DFT results

At the MGGAC level, Nb3WO6 (R3, No. 146) shows an electronic density of states near the Fermi level (within about 0.4 eV) of 0.617 states/eV per atom.

At the HSE06 level, CdZn3O4 (P-4m2, No. 115) (+1% uniaxial strain along [001]) shows a lowest Γ-point phonon frequency excluding acoustic modes (imaginary reported as negative) of 71.67 1/cm.

At the r2SCAN level, Ni2PdSn (P4/mmm, No. 123) shows a V/N of 14 Å3/atom.

According to HSE06, ScPtGa (P-6m2, No. 187) has a V/N of 17 Å3/atom.

At the r2SCAN level, Be2Zn4S2Te3Se (C2, No. 5) shows a static ε_r of 10.

According to HSE06, Mg2Zn2SSe3 (P3m1, No. 156) has a lowest Γ-point phonon frequency excluding acoustic modes (imaginary reported as negative) of 43.38 1/cm.

According to PBEsol, hexagonal Pd2Ge (-2% biaxial strain in the (0001) plane) (remark: without LO-TO splitting) has a top zone-centre optical mode of 257 1/cm.

According to LDA, PdCuGa2 (Fm-3m, No. 225) has a theoretical E_gap of 0.0 eV.

At the HSE06+D3(BJ) level, Sn2SiS3Se3 (P3m1) shows a theoretical E_gap of 1.1 eV.

At the GFN1-xTB (tight binding) level, h-BN (P63/mmc) (+1% uniaxial strain along [11-20]) (remark: without LO-TO splitting) shows a top zone-centre optical mode of 1242 1/cm. Experimentally, unstrained BN (hexagonal, AA' stacking, P63/mmc) has a highest zone-centre phonon of 1367 cm⁻¹ (infrared spectroscopy).

At the RPA@r²SCAN level, AlGa4N5 (I4/m, No. 87) shows an E_f of -0.4 eV atom⁻¹.

According to HSE06+D3(BJ), 1T-HfSe2 (P-3m1) (-1.5% uniaxial strain along [11-20], other dimensions held) has a theoretical E_gap of 1.0 eV. Experiment gives unstrained HfSe2 (CdI2 type, P-3m1) a band gap of 1.13 eV (indirect, optical absorption).

According to r²SCAN+D4, In4P3N (Cm, No. 8) has a V/N of 23 Å3/atom.

According to rev-vdW-DF2, Na5H3F2 (C2/m, No. 12) has a V/N of 13 Å3/atom.

At the r²SCAN+D4 level, Bi2Se2IBr (Pm) (+2.4% uniaxial strain along [001]) shows a V/N of 34 Å3/atom.

At the LDA level, Ag2Cu2Sn (I4mm, No. 107) (remark: doubtful: it relaxed to a cell whose proportions differ from the given one's by over 8%) shows a V/N of 15 Å3/atom.

According to DD-RSH-CAM, SrO2 (C2/c, No. 15) has a theoretical direct gap E_g,dir of 7.758 eV.

According to vdW-DF2, CoBiS4 (C2/m, No. 12) has a G_H of 13.23 GPa, a polycrystalline Young's modulus (Hill) of 35.54 GPa and an isotropic Poisson ratio (VRH) of 0.343.

According to PBEsol, ZrPdAgSn (F-43m) has a V/N of 18 Å3/atom.

At the optB88-vdW level, WPtAg (P4/nmm, No. 129) shows a lowest Γ-point phonon frequency excluding acoustic modes (imaginary reported as negative) of 32.77 1/cm.

According to OFR2, BaHN (I4mm, No. 107) has an E_f of -0.7 eV atom⁻¹. Measurements on BaHN (Fm-3m) find a formation enthalpy of -225 kJ/mol, or -0.777 eV/atom (298 K).

According to MN12-SX, ZrIrCoAl (F-43m, No. 216) has a theoretical E_gap of 0.0 eV.

At the LDA level, CsSbCl6 (R-3, No. 148) (-1.2% biaxial strain in the (0001) plane) shows an elastic strain energy of 1.118 meV atom⁻¹ and a mean in-plane stress (negative in compression) of -0.591 GPa.

At the r²SCAN+D4 level, K2MgH3F (Immm, No. 71) shows an effective mass of electrons of 0.54 m_0.

According to r2SCAN, MgGaAlSeS2Te (P1, No. 1) (-0.8% biaxial strain in the (001) plane) has a theoretical direct gap E_g,dir of 2.619 eV.

At the PBEsol level, K2BaS2 (I4/mmm) (remark: without LO-TO splitting) shows a top zone-centre optical mode of 242 1/cm.

At the HSE06 level, CsRbAg2BrCl3 (Cm) shows an E_f of -1.3 eV atom⁻¹.

According to HSE06, AgCdSn (I4mm, No. 107) has an electronic density of states near the Fermi level (within about 0.2 eV) of 0.326 states/eV per atom, a C11 of 60.92 GPa, a C12 of 71.63 GPa, a C13 of 45.51 GPa, a C33 of 71.09 GPa and a C44 of -13.77 GPa.

At the PBEsol level, Sr2CuZnO4 (P4/mmm, No. 123) (+1% biaxial strain in the (001) plane) shows an electronic density of states near the Fermi level (within about 0.2 eV) of 0.089 states/eV per atom, an elastic strain energy of 2.048 meV atom⁻¹ and a mean in-plane stress (negative in compression) of 2.064 GPa.

At the PBEsol+DMFT level, CuC4N2H4Cl2 (C2/m, No. 12) (at 3 GPa) shows a largest long-lived d-shell local moment in the paramagnetic state of 0.724 Bohr magnetons and a largest instantaneous d-electron local moment of 0.869 Bohr magnetons.

According to PBEsol, MgZn3Se4 (Pmm2, No. 25) (remark: without LO-TO splitting) has a top zone-centre optical mode of 302 1/cm.

At the SevenNet-l3i5 (machine-learned potential) level, Al7P4As3 (R3, No. 146) shows an E_f of -0.6 eV atom⁻¹.